Simulation summary

At the DFT-PBEsol level, trigonal Ga3InP3Sb (P3m1) (ε_biax = +1.6% in the (11-20) plane, all other strains zero) shows a strain energy Es of 5.890 meV/atom and an average in-plane stress (tensile positive) of 2.465 GPa.
According to optPBE-vdW, AgCuIn2Se2Te2 (C2) has an enthalpy of formation of -0.32 eV atom⁻¹.
According to DFT-HSE06, TiNbZr4Zn6 (I4/mmm) has a calculated VBM–CBM gap of 0.00 eV.
According to vdW-DF-cx, Ti4AuC2Sb (P-6m2) has an electronic density of states near the Fermi level (within about 0.2 eV) of 0.631 states/eV per atom.
At the PET-OMAD-S+D3(BJ) (machine-learned potential) level, tetragonal scandium indium nitride (ScInN2) (I41/amd) shows a lowest q = 0 optical phonon frequency ν_opt (minus sign if imaginary) of 148.4 cm^-1, a directionally averaged lattice thermal conductivity κL at 300 K of 10.87 W/m-K, a lattice thermal conductivity κ⊥ (normal to c) at 300 K of 11.26 W/m-K, a lattice thermal conductivity κL along c at 300 K of 10.09 W/m-K and a directionally averaged lattice thermal conductivity at 300 K without isotope scattering of 10.88 W/m-K.
According to MACE-MPA-0 (machine-learned potential), tetragonal intermetallic Ni6Ga4AlSn (I4/mmm) has a bulk modulus B of 148 GPa.
At the MACE-MPA-0 (machine-learned potential) level, rhombohedral strontium lanthanum oxide (Sr3La4O9) (R32) shows a bulk modulus B of 90 GPa.
According to DFT-PBEsol, tetragonal intermetallic WFe2Ni (P4/mmm) (under 5 GPa pressure) has a ⟨vF⟩ of 2.717 10⁵ m/s and a maximum site-projected spin moment of 0.000 μ_B.
At the MS0 level, orthorhombic SnGeSiN4 (Imma) (remark: doubtful: it includes the strain energy of another functional's geometry) shows an enthalpy of formation of -0.08 eV atom⁻¹.
At the DFT-r2SCAN level, tetragonal gallium aluminum arsenide (GaAl6As7) (I-4m2) (remark: without LO-TO splitting) shows a top zone-centre optical mode of 397 cm^-1.
According to MACE-MPA-0 (machine-learned potential), tetragonal intermetallic SrMg2La (P4/mmm) has an elastic constant C44 of 22.26 GPa and a ν (Hill average) of 0.250.
At the DFT-PBEsol level, hexagonal titanium lithium arsenide (Ti6LiAs2) (P-62m) shows a cell volume per atom of 15.4 Å3/atom.
At the optB86b-vdW level, monoclinic Mg4Ba2Se5S (C2) (remark: doubtful: it includes the strain energy of another functional's geometry) shows an enthalpy of formation of -1.60 eV atom⁻¹.
At the MACE-MPA-0 (machine-learned potential) level, orthorhombic ZnBe2HgS2Se2 (Cmm2) shows a cell volume per atom of 20.2 Å3/atom.
At the DFT-HSE06 level, orthorhombic calcium tin antimonide (Ca2SnSb2) (Immm) (remark: without LO-TO splitting) shows a top zone-centre optical mode of 190 cm^-1.
At the DFT-r2SCAN level, orthorhombic CdB2O4 (Cccm) (uniaxially strained by -1.6% along [100]) shows an a-axis length of 3.970 Å, a b-axis lattice constant of 8.083 Å, a c lattice constant of 8.097 Å, a mass density of 5.062 g cm⁻³, a mean NN distance of 1.599 Å and a minimum first-shell coordination distance d_min of B of 1.455 Å.
According to DFT-HSE06, hexagonal intermetallic BaCdGa (P63/mmc) (with the lattice vectors of BaCdSn) (remark: without LO-TO splitting) has a top zone-centre optical mode of 116 cm^-1.
At the OFR2 level, tetragonal intermetallic TiAu2Zn (P4/mmm) (with the lattice vectors of ScAu2Zn) shows a net spin moment of 0.25 μB/atom.
According to DFT-PBEsol, gamma-TiAl (P4/mmm) has a basal-plane ρλ of 8.087 10⁻¹⁶ Ω m² and a c-axis resistivity–mean free path product of 10.15 10⁻¹⁶ Ω m².
According to DFT-r2SCAN, monoclinic intermetallic SrCaAu2Zn2 (C2/m) has a cell volume per atom of 23.4 Å3/atom.
According to LDA (VWN), trigonal PtVS3Se (P3m1) has a net spin moment of 0.17 μB/atom.
At the DFT-r2SCAN level, Sr5Se2S2Te (Cm) shows a hole effective mass (harmonic mean over directions) of 0.505 m0, a highest Gamma-point phonon wavenumber of the calculated cell of 216.4 cm^-1 and a mixing energy relative to Sr5Se4Te and Sr5S4Te in the I4/m structure of 4.280 meV/atom.
According to DFT-PBEsol, cubic intermetallic HfAl7 (Fm-3m) has an electronic density of states near the Fermi level (within about 0.2 eV) of 0.539 states/eV per atom, a Hill shear modulus of 42.57 GPa, an aggregate Young's modulus Y (VRH) of 110.9 GPa, an elastic constant C11 of 137.7 GPa, an elastic constant C12 of 71.97 GPa and an elastic constant C44 of 50.60 GPa.
At the DFT-HSE06 level, orthorhombic gallium aluminum nitride (GaAl2N3) (Immm) (-0.75% equibiaxial strain in (010)) shows a calculated VBM–CBM gap of 4.15 eV. Measurements on GaAl2N3 (alloy, P63mc) find a band gap of 4.87 eV (film, optical transmittance and reflectance).
At the r2SCAN+D3(BJ) level, orthorhombic lithium zinc iodide (Li2ZnI4) (Cmmm) shows a hole effective mass (harmonic mean over directions) of 0.708 m0.
At the SevenNet-0 (machine-learned potential) level, NiRhCo8 (P4/m) shows a Hill shear modulus of 61.54 GPa, an aggregate Young's modulus Y (VRH) of 166.7 GPa, a highest Gamma-point phonon wavenumber of the calculated cell of 246.7 cm^-1, a mixing energy relative to RhCo4 and NiCo4 in the I4/m structure of 6.255 meV/atom, a ν (Hill average) of 0.355 and an isotropic aggregate VP of 5.393 km/s.
At the BLYP level, ZrRu2Zn (P4/mmm) (remark: without LO-TO splitting) shows a top zone-centre optical mode of 205 cm^-1.
At the DFT-HSE06 level, rhombohedral intermetallic ScCuGa2 (R-3m) shows an electronic density of states near the Fermi level (within about 0.2 eV) of 0.297 states/eV per atom and a ⟨vF⟩ of 8.193 10⁵ m/s.
At the SevenNet-l3i5 (machine-learned potential) level, Hf2RuCu (Fm-3m) shows a cell volume per atom of 17.2 Å3/atom.
At the DFT-HSE06 level, cubic BAs (uniaxially strained by +3% along [001]) shows a cell volume per atom of 13.8 Å3/atom. In experiments on unstrained BAs (F-43m), the volume is 13.63 Å³/atom (diffraction).
According to SG4, tetragonal intermetallic BaPdInSn2 (I4mm) has an enthalpy of formation of -0.67 eV atom⁻¹.
According to DFT-r2SCAN, orthorhombic B3PAsSb (Imm2) has an effective mass of electrons of 0.33 m0.